Task: estimate the optB88-vdW result for LaZnSi in P6̄m2, #187.
Answer: D(E) averaged from about 0.4 eV below to about 0.4 eV above EF 0.641 states/eV per atom

Task: estimate the PET-OMAD-S (machine-learned potential) result for La₄SeO₃ in Pm3̄m, #221.
Answer: K0 118 GPa

Q: What does r2SCAN give for RaS₂ in C2/c, #15 (-0.8% equibiaxial strain in (001)) (remark: without LO-TO splitting)?
A: The highest optical phonon frequency at Γ is 474 cm^-1.

Q: What does LDA give for AgAl3As2Se2 in P-4m2 (remark: without LO-TO splitting)?
A: The highest optical phonon frequency at Γ is 403 cm^-1.

Task: estimate the r2SCAN result for CN in Pnnm (+2.4% biaxial strain in the (010) plane).
Answer: first-shell N bond distance (max.) 1.492 Å and strain perpendicular to the (010) plane -1.268 %

Q: What does vdW-DF-cx give for LiLaTe₂ in P3m1, #156?
A: The computed smallest direct gap is 1.933 eV.

Q: What does revTPSS give for NbOsAs in F4̄3m, #216?
A: The average volume per atom is 18 Å³ per atom.

Task: estimate the PBEsol+D3(BJ)-ATM+SOC result for ordered In₀.₅Al₀.₅Sb in P4̄m2, #115.
Answer: average volume per atom 31 Å³ per atom

Task: estimate the r2SCAN result for TiGe in P-6m2 (on the lattice of SnGe).
Answer: average distance from each atom to its closest neighbor 2.523 Å and mean Ti-site bond distance (CN = 4) 2.611 Å

Task: estimate the r2SCAN+D3(BJ)+SOC result for Mg₂NbPd₃ in P4/mmm, #123.
Answer: average volume per atom 15 Å³ per atom

Q: What does mBEEF give for BeMg₂O₃ in Imm2, #44?
A: The enthalpy of formation is -2.8 eV atom⁻¹.

Task: estimate the PBEsol result for Sc2CuGa in P4/mmm.
Answer: C33 125.9 GPa, C44 69.18 GPa, unscreened plasma energy averaged over polarisation directions 4.302 eV, ħω_p,ab 4.298 eV, c-axis Drude plasma frequency 4.311 eV and ρ0λ averaged over transport directions 11.02 10⁻¹⁶ Ω m²

Q: What does r2SCAN give for Na₂LiS₃ in Cm, #8?
A: The computed energy gap is 2.1 eV.

Q: What does r2SCAN give for LaCuSi in P6₃/mmc, #194 (-3% uniaxial strain parallel to [112̄0])?
A: The average volume per atom is 21 Å³ per atom.
When unstrained LaCuSi (P63/mmc) is measured, the volume is 21.41 Å³/atom (diffraction).

Q: What does r2SCAN+D3(BJ) give for ordered PtS₀.₇₅Se₁.₂₅ in P3m1, #156 (+3% equibiaxial strain in (0001))?
A: The minimum optical phonon frequency ω_min at the Γ point (imaginary modes negative) is 27.63 cm^-1.

Q: What does HSEsol give for ordered BaSe₀.₅Te₀.₅ in R3̄m, #166 (fixed Pb₂SeTe cell)?
A: The computed energy gap is 1.6 eV.

Q: What does PBEsol+D3(BJ) give for K₃RbSr₄Bi₄ in I4mm, #107 (remark: doubtful)?
A: The hole effective mass mh* harmonically averaged over directions is 1.140 mₑ.

Q: What does LDA give for CaAg2SiSe3S in P1 (remark: doubtful: it relaxed to a cell whose proportions differ from the given one's by over 8%)?
A: The enthalpy of formation is -0.7 eV atom⁻¹.

Task: estimate the PET-OMAD-S (machine-learned potential) result for LaPdZnSi2 in I-4m2.
Answer: C44 69.96 GPa, νH 0.276, longitudinal wave velocity of the polycrystalline aggregate 5.148 km s⁻¹, transverse acoustic velocity vT in polycrystalline form 2.862 km s⁻¹ and Debye temperature derived from elastic moduli 364.3 K

Q: What does PBEsol give for AlB2-type ScB₂ (-0.8% equibiaxial strain in (0001))?
A: The cell length a is 3.103 Å, the length of lattice vector c is 3.499 Å, the mass density is 3.788 g/cc, the average distance from each atom to its closest neighbor is 2.029 Å, the minimum first-shell coordination distance d_min of Sc is 2.504 Å and the first-shell Sc bond distance (max.) is 2.504 Å.
As measured, unstrained ScB2 (AlB2 type, P6/mmm) has a = 3.146, c = 3.517 Å and a density of 3.67 g/cm³ (298 K).

Task: estimate the PET-OMat-S (machine-learned potential) result for EuLaPd₂Sb₂ in P3̄m1, #164 (remark: without LO-TO splitting).
Answer: highest optical phonon frequency at Γ 183 cm^-1

Task: estimate the r2SCAN+rVV10 result for Cu₃AuF₈ in C2/m, #12 (remark: not the ground state).
Answer: enthalpy of formation -1.6 eV atom⁻¹

Q: What does PBEsol give for Cs₂TeO₄ in I4/mmm, #139 (remark: doubtful: it relaxed to a cell whose proportions differ from the given one's by over 8%)?
A: The minimum optical phonon frequency ω_min at the Γ point (imaginary modes negative) is 75.54 cm^-1, the mean electronic dielectric constant ε∞ is 4.211 and the orientationally averaged refractive index in the long-wavelength limit is 2.052.

Q: What does PET-OMat-S (machine-learned potential) give for MgZn₅Te₆ in P3m1, #156 (-1.6% equibiaxial strain in (101̄0))?
A: The energy relative to the unstrained structure is 3.608 meV per atom and the mean in-plane normal stress in the tension-positive convention is -1.221 GPa.

Q: What does LDA give for Hf₂TiS₆ in P3̄m1, #164?
A: The minimum optical phonon frequency ω_min at the Γ point (imaginary modes negative) is 23.91 cm^-1.

Task: estimate the PBEsol result for LuIr₄Au in F4̄3m, #216.
Answer: minimum optical phonon frequency ω_min at the Γ point (imaginary modes negative) -55.99 cm^-1

Q: What does HSEsol give for Nb₃Fe₂Pd in P4/mmm, #123 (remark: doubtful)?
A: The average volume per atom is 15 Å³ per atom.

Q: What does HSE06 give for Ca₂CdNi₂ in Immm, #71?
A: The minimum optical phonon frequency ω_min at the Γ point (imaginary modes negative) is 98.35 cm^-1.

Task: estimate the DSH result for Li₃Ti₃Ir₃SnSi₂ in Imm2, #44.
Answer: computed energy gap 1.8 eV

Task: estimate the rev-vdW-DF2 result for Hf2ZrIr6Pt3 in C2/m (remark: doubtful: it includes the strain energy of another functional's geometry).
Answer: enthalpy of formation -0.9 eV atom⁻¹

Q: What does PET-OMat-S (machine-learned potential) give for InGa3AsSb3 in R3m?
A: The Voigt–Reuss–Hill shear modulus is 24.00 GPa, the Hill Young's modulus EH is 60.74 GPa, the C11 is 76.74 GPa, the C12 is 27.36 GPa, the C13 is 22.55 GPa and the C33 is 90.10 GPa.

Q: What does PBEsol give for KYTe₂ in P3̄m1, #164?
A: The hole effective mass mh* harmonically averaged over directions is 0.310 mₑ, the Voigt–Reuss–Hill shear modulus is 17.49 GPa, the Hill Young's modulus EH is 43.97 GPa, the C11 is 54.40 GPa and the C12 is 20.58 GPa.